We ran PBEsol on LaYO<sub>2</sub>Te (I4mm, tetragonal) and found that its electron effective mass m* is 5.10 m0. When Sr2OIBr (Ima2, No. 46) (+1.5% equibiaxial strain in (100)) is calculated with r²SCANh, the calculated band gap is 4.66 eV. We ran r2SCAN on In<sub>3</sub>Al<sub>2</sub>NP<sub>4</sub> (Imm2, orthorhombic) and found that its electron effective mass m* is 0.14 m0. When NaSnBr3 (Cmc21) (+1% biaxial strain in the (010) plane) is calculated with rVV10, the calculated direct gap E<sub>g</sub>,dir is 2.360 eV. When RhNiSb (P4/nmm, tetragonal) is calculated with r2SCAN, the ρ<sub>ph</sub>(300 K) in the ab plane is 11.98 μΩ cm, the phonon-limited resistivity along the c axis at 300 K is 15.57 μΩ cm, the e-ph coupling constant is 0.110 and the mean free path l<sub>e</sub> of conduction electrons at 300 K is 24.59 nm. We ran PBEsol on YScIn<sub>2</sub>N<sub>4</sub> (Cmmm, orthorhombic) and found that its E<sub>form</sub> is -0.84 eV per atom. When Na3Li2InO4 (C2) is calculated with HSE06, the calculated band gap is 2.40 eV. When Sr<sub>3</sub>Zn<sub>3</sub>BiAs<sub>2</sub>H<sub>3</sub> (R3, rhombohedral) is calculated with r²SCAN+SOC, the cell volume per atom is 19.9 Å³/atom. When La4Ga2Sn3Ge3 (C2) is calculated with r2SCAN (remark: without LO-TO splitting), the maximum zone-center phonon frequency (no LO-TO splitting) is 231 1/cm. We ran HSE06 on WMoIrAl (Pmmm, orthorhombic) and found that its near-Fermi-level density of states (DOS, window half-width ≈ 0.2 eV) is 0.313 states/eV per atom. We ran HSE12s on Zn<sub>2</sub>Si (Fm-3m, cubic) (biaxially strained by -2% in the (001) plane) (remark: without LO-TO splitting) and found that its maximum zone-center phonon frequency (no LO-TO splitting) is 244 1/cm. We ran optPBE-vdW on Na3Sr3Zn3Bi2As (Imm2) (remark: doubtful: the gap is so narrow that the bands may be inverted) and found that its electron effective mass m* is 0.21 m0. When Ag2ZrSeTe2 (Cmc21) is calculated with HSE06, the E<sub>form</sub> is -0.65 eV per atom. We ran PBEsol on TaCuGe<sub>2</sub> (P4/mmm, tetragonal) and found that its E<sub>form</sub> is 0.01 eV per atom. We ran vdW-DF3-opt2 on CaY<sub>2</sub>SnN (P4/mmm, tetragonal) and found that its near-Fermi-level density of states (DOS, window half-width ≈ 0.2 eV) is 0.421 states/eV per atom. When Sr<sub>2</sub>RuCdO<sub>6</sub> (C2/m, monoclinic) is calculated with r2SCAN, the mean distance d<sub>avg</sub> of the 6 nearest atoms from the Cd site is 2.246 Å. We ran PET-MAD-S 1.6 (machine-learned potential) on In<sub>2</sub>Ga<sub>2</sub>N<sub>3</sub>As (P3m1, trigonal) and found that its E<sub>form</sub> is -0.20 eV per atom. We ran PBEsol on Fe2Ge (P63/mmc) and found that its net spin moment is 1.14 μB/atom. When rhombohedral double perovskite La<sub>2</sub>MnNiO<sub>6</sub> is calculated with rVV10, the E<sub>form</sub> is -2.71 eV per atom. When NaLi<sub>5</sub>H<sub>4</sub>At<sub>2</sub> (C222, orthorhombic) is calculated with PBEsol, the K<sub>0</sub> is 26 GPa. We ran DD-r²SCANH on CoIr<sub>3</sub>Sb<sub>4</sub>Se<sub>4</sub> (R3, rhombohedral) and found that its calculated direct gap E<sub>g</sub>,dir is 1.704 eV. We ran PBEsol on CaMgS<sub>2</sub> (P4/mmm, tetragonal) and found that its cell volume per atom is 20.1 Å³/atom. When zinc blende HgTe (biaxially strained by -1.5% in the (001) plane) is calculated with BEEF-vdW (remark: without LO-TO splitting), the maximum zone-center phonon frequency (no LO-TO splitting) is 95 1/cm. In experiments on HgTe (zinc blende, F-43m), the highest zone-centre phonon is 116 cm⁻¹ (film, 1.5 K, resonant Raman scattering). We ran BEEF-vdW on In<sub>4</sub>AsPSb<sub>2</sub> (Cm, monoclinic) and found that its G<sub>Hill</sub> is 21.56 GPa, its VRH Young's modulus is 54.97 GPa, its highest phonon frequency at q = 0 for the cell used in the calculation is 278.5 1/cm, its Voigt-Reuss-Hill Poisson ratio ν<sub>VRH</sub> is 0.275, its empirical Vickers hardness estimate is 3.255 GPa and its longitudinal wave speed c<sub>L</sub> in a polycrystal is 3.678 km s⁻¹. When CuAl (Pmma) is calculated with LDA, the cell volume per atom is 12.6 Å³/atom. When CuAl (C2/m) is measured, the volume is 14.03 Å³/atom (diffraction). When Cd<sub>4</sub>LaY (F-43m, cubic) is calculated with rSCAN, the calculated band gap is 0.00 eV. When LiCa<sub>2</sub>AgBr<sub>6</sub> (R3, rhombohedral) (+4.5% [1-100] uniaxial strain, lateral dimensions fixed) is calculated with r2SCAN (remark: without LO-TO splitting), the maximum zone-center phonon frequency (no LO-TO splitting) is 213 1/cm. We ran SevenNet-0+D3(BJ) (machine-learned potential) on Pb<sub>3</sub>Zr<sub>2</sub>TiO<sub>9</sub> (P3m1, trigonal) and found that its E<sub>form</sub> is -2.47 eV per atom. We ran r²SCAN+D3(BJ) on Ca<sub>2</sub>ZnPAs (Cmc2<sub>1</sub>, orthorhombic) and found that its electron effective mass m* is 0.34 m0. We ran PBEsol on Y<sub>6</sub>Sb<sub>3</sub>TeSe<sub>2</sub> (C2/m, monoclinic) and found that its K<sub>0</sub> is 72 GPa. When Mg<sub>2</sub>LaAs<sub>2</sub> (P-3m1, trigonal) is calculated with HSE06, the cell volume per atom is 24.0 Å³/atom. When Ga7As4Sb3 (R3m) is calculated with PBEsol, the cell volume per atom is 25.2 Å³/atom.